Ge$_{7}$S$_{5}$SeTe (space group R3m) / HSE / calculated minimum direct band gap: 0.887 eV / direction-averaged hole mass m$_{h}$ (harmonic mean): 0.529 m_0
CaPtN (space group P4/mmm) / r²SCAN / electronic DOS in a window of about ±0.2 eV centered on the Fermi energy: 0.317 states/eV per atom / mean carrier speed at the Fermi energy: 7.980 10⁵ m/s / polarization-averaged intraband plasma energy: 5.685 eV / basal-plane Drude plasma energy ħω_p: 1.697 eV / Drude plasma frequency for light polarized along c: 9.550 eV / directionally averaged resistivity–mean free path product: 12.27 10⁻¹⁶ Ω m²
Th3P4-type Zr$_{3}$N$_{4}$ / GAM / V/N: 11.6 Å^3/atom [experiment: volume = 10.94 Å³/atom (diffraction)]
SrYAu$_{2}$Ga$_{2}$ (space group P$\bar{3}$m1) / r²SCAN / formation energy per atom: -0.83 eV atom⁻¹
RhZn$_{2}$Ga (space group P6$_{3}$/mmc) / PET-OMat-S (machine-learned potential) / V/N: 15.7 Å^3/atom
Sc$_{2}$SiS (space group R$\bar{3}$m) / GGA-PBEsol / Debye temperature from elastic constants: 422.5 K
In$_{2}$Sc$_{3}$P$_{3}$N$_{2}$ (space group C2/m) / r²SCAN+D3(BJ) / V/N: 16.8 Å^3/atom
PtSBr2 (space group P21/m), +2% biaxial strain in the (100) plane / HISS / calculated minimum direct band gap: 2.550 eV
CaAl$_{2}$O$_{4}$ (space group P2$_{1}$/m), uniaxially strained by +1.2% along [100] / r²SCAN / calculated E$_{g}$: 5.77 eV
Ca2PdO4 (space group Cmmm) / LDA / formation energy per atom: -2.28 eV atom⁻¹
Ti3N (space group P6322) / PET-OMat-S (machine-learned potential) / V/N: 13.8 Å^3/atom
SrCuIn$_{3}$ (space group I4mm) / GGA-PBEsol / V/N: 24.2 Å^3/atom
Pb$_{5}$SnS$_{2}$Te$_{4}$ (space group Pm), -3.6% biaxial (100) strain at constant perpendicular cell length / EV93 / calculated E$_{g}$: 0.48 eV
CdTe / LDA / V/N: 33.6 Å^3/atom [experiment: volume = 34.01 Å³/atom (diffraction)]
MgPd$_{2}$Ag$_{3}$ (space group P6/mmm) / HSE / formation energy per atom: -0.14 eV atom⁻¹
β-Ga$_{2}$Se$_{3}$ / r²SCAN / static ε$_{r}$: 10.5
CaHgZn$_{2}$Te$_{4}$ (space group I$\bar{4}$) / r²SCAN / wavenumber of the lowest-lying optical phonon at the Brillouin zone centre (negative if imaginary): 30.87 cm^-1 / mean phonon thermal conductivity κ$_{ph}$ at a temperature of 300 K: 0.789 W/m-K / κ$_{L}$ (⊥ c, 300 K): 0.850 W/m-K / c-axis component of the lattice thermal conductivity tensor at 300 K: 0.667 W/m-K / lattice thermal conductivity (κ$_{xx}$ + κ$_{yy}$ + κ$_{zz}$)/3 at 300 K with one isotope per element: 0.793 W/m-K
tialite (Al$_{2}$TiO$_{5}$), uniaxially strained by +1% along [001] / HISS / calculated E$_{g}$: 5.59 eV
SnMoS4 (space group Cm) / r²SCAN+rVV10 / electronic DOS in a window of about ±0.2 eV centered on the Fermi energy: 0.291 states/eV per atom
Mn$_{3}$Co$_{4}$Ge (space group I4/mmm), ε$_{biax}$ = -0.8% in the (100) plane / PET-OMat-S (machine-learned potential) / V/N: 11.5 Å^3/atom
ordered AlSeCl$_{0.5}$Br$_{0.5}$ (space group Cm) / rVV10 / V/N: 28.4 Å^3/atom
HfSnO$_{4}$ (space group Cmmm), -2.25% biaxial (100) strain at constant perpendicular cell length / GGA-PBEsol / E$_{strained}$ − E$_{unstrained}$: 24.22 meV atom⁻¹ / average in-plane stress (tensile positive): -14.48 GPa
Ca$_{3}$NF$_{3}$ (space group P2$_{1}$/m) / PBEsol+D3 / formation energy per atom: -3.14 eV atom⁻¹
TaSi$_{5}$C$_{6}$ (space group P3m1) / LDA / formation energy per atom: -0.11 eV atom⁻¹
Mg$_{2}$SbAsO$_{6}$ (space group Cmcm) / r²SCAN / electron band mass: 0.85 m_0
CdBr$_{2}$ (space group P3m1) / HSE / calculated E$_{g}$: 3.81 eV [experiment: CdBr2 (R-3m): band gap = 4.5 eV]
LiRuAs$_{2}$O$_{6}$ (space group R3) / HSE (remark: not the ground state; doubtful) / formation energy per atom: -1.16 eV atom⁻¹
tetragonal Er1 Fe2 Si2 (space group I4/mmm, tetragonal), +2% biaxial (001) strain at constant perpendicular cell length / PBEsol+SOC / max. atomic spin moment m$_{s}$: 2.426 Bohr magnetons / maximum absolute site-resolved orbital moment m$_{orb}$: 3.414 Bohr magnetons
YNbO$_{4}$ (space group Cmmm) / HSE / V/N: 13.1 Å^3/atom [experiment: YNbO4 (C2/c): volume = 12.22 Å³/atom (diffraction)]
CrZnAl$_{2}$ (space group I$\bar{4}$m2) / WC / formation energy per atom: -0.08 eV atom⁻¹
Cs2ZnGeCl6 (space group Fm-3m) / HSE / formation energy per atom: -1.46 eV atom⁻¹
ordered LaAl$_{0.5}$Ga$_{0.5}$O$_{3}$ (space group R$\bar{3}$) / vdW-DF3-opt2 (remark: doubtful: the cell and its end members may not have kept one structure) / alloy formation enthalpy from the R$\bar{3}$c parent compounds LaAlO$_{3}$ and LaGaO$_{3}$: 4.014 meV atom⁻¹